First-principles data

r2SCAN+D3(BJ) gives VPtSe3Te (space group No. 8) (ε_biax = +2% in the (100) plane) a unit-cell edge length a of 12.91 angstrom, a lattice constant b of 3.749 angstrom, a unit cell dimension c of 6.170 angstrom, a theoretical density of 7.551 g/cm^3, an average nearest-neighbor distance ⟨d_NN⟩ of 2.497 angstrom and a shortest center-to-vertex distance in the Te coordination polyhedron of 2.640 angstrom. r2SCAN gives Hf3Zr3CoSb2 (space group No. 189) a volume of 20.8 Å³/atom. LAK predicts that CaHf2Pt3 (space group No. 123) (remark: doubtful: it includes the strain energy of another functional's geometry) has a formation energy per atom of -1.12 eV per atom. PBEsol gives RuSi2 (space group No. 123) a density of states within about 0.2 eV of the Fermi energy of 0.277 states/eV per atom and a Fermi-surface average of v_F of 4.433 10⁵ m/s. B3LYP predicts that Ruddlesden-Popper Sr2SnO4 (space group I4/mmm) (at 3 GPa) has a theoretical E_gap of 5.09 eV. Measurements on Sr2SnO4 (Cmce) at ambient pressure find an optical gap of 4.6 eV (roughly, at an unstated temperature, by optical absorption). r2SCAN predicts that cubic double perovskite Sr2AlNbO6 has a Voigt–Reuss–Hill shear modulus of 117.5 GPa, a Hill Young's modulus E_H of 291.0 GPa, a stiffness matrix element C11 of 321.9 GPa, a stiffness matrix element C12 of 117.6 GPa and a stiffness matrix element C44 of 129.0 GPa. r2SCAN+rVV10 gives C2H6Cl5TaTe (space group No. 36) (P = 3 GPa) (remark: doubtful) an average electron effective mass of 3.04 m_e. HSE06 predicts that Li4CdN2 (space group C2/m) (+1.2% biaxial strain in the (0001) plane) (remark: doubtful) has an average electron effective mass of 0.56 m_e. HSE06 gives Ba2AcLaO4I2 (space group No. 6) (Amm2 configuration, 76% heteroatomic pairs) a unit-cell edge length a of 6.209 angstrom, a lattice constant b of 6.123 angstrom, a unit cell dimension c of 7.816 angstrom, a theoretical density of 5.834 g/cm^3 and an average nearest-neighbor distance ⟨d_NN⟩ of 2.677 angstrom. PBEsol predicts that Pd8CoCuIn6 (space group No. 139) has a density of states within about 0.4 eV of the Fermi energy of 0.528 states/eV per atom, a spin polarisation near the Fermi level of -34.96 % and a maximum atom-resolved spin moment of 1.885 μB. PBEsol+DMFT predicts that Ni3Mg (space group I4/mmm) has a highest long-lived on-site d-electron moment in the paramagnetic (PM) phase of 0.268 μB, a maximum instantaneous local moment of a d shell of 0.982 μB and a QP mass enhancement of 1.996. PBEsol gives LiCN (space group No. 62) (+1.2% [001]/[010] shear strain) an average electron effective mass of 1.34 m_e. SevenNet-l3i5 (machine-learned potential) gives Hf3Ga5 (space group No. 47) a formation energy per atom of -0.43 eV per atom. PBEsol predicts that Ag2Cr3TaS8 (space group R-3m) (spins parallel) has a theoretical E_gap of 0.00 eV. HSE06+D3 gives CuNCO (space group P21/m) (-1.5% biaxial strain in the (001) plane) a unit-cell edge length a of 3.461 angstrom, a lattice constant b of 5.600 angstrom, a unit cell dimension c of 5.929 angstrom, a theoretical density of 3.055 g/cm^3, an average nearest-neighbor distance ⟨d_NN⟩ of 1.356 angstrom and a shortest center-to-vertex distance in the O coordination polyhedron of 1.179 angstrom. HSE06+D3(BJ) gives C9H5N (space group No. 2) a theoretical E_gap of 3.81 eV. PBEsol gives CoAgCu3 (space group No. 160) (ε_biax = -1% in the (0001) plane) a volume of 12.2 Å³/atom. HSE06 predicts that Sr3Mg3In2Ga (space group No. 189) (remark: doubtful) has a density of states within about 0.2 eV of the Fermi energy of 0.520 states/eV per atom. vdW-DF2 gives Ti5Nb (space group No. 38) (remark: doubtful: it includes the strain energy of another functional's geometry) a formation energy per atom of 0.06 eV per atom. r2SCAN+D3(BJ) predicts that C14H8O2 (space group P21/c) has a theoretical density of 1.470 g/cm^3, an average nearest-neighbor distance ⟨d_NN⟩ of 1.179 angstrom and an average distance from the O site to its 2 nearest neighbors of 1.374 angstrom. DD-r2SCANH predicts that Na5H4F (space group No. 166) (ε_biax = -0.5% in the (0001) plane) has a theoretical E_gap of 6.46 eV. HSE06+BSE gives CS2 (space group No. 64) (P = 1.5 GPa) an E_b^exc of the direct-exciton ground state of 1.469 eV. r2SCAN gives VCoSi (space group No. 166) a theoretical E_gap of 0.21 eV. MS1 gives Ce4Pt3AuIn2 (space group No. 38) a density of states within about 0.2 eV of the Fermi energy of 1.474 states/eV per atom.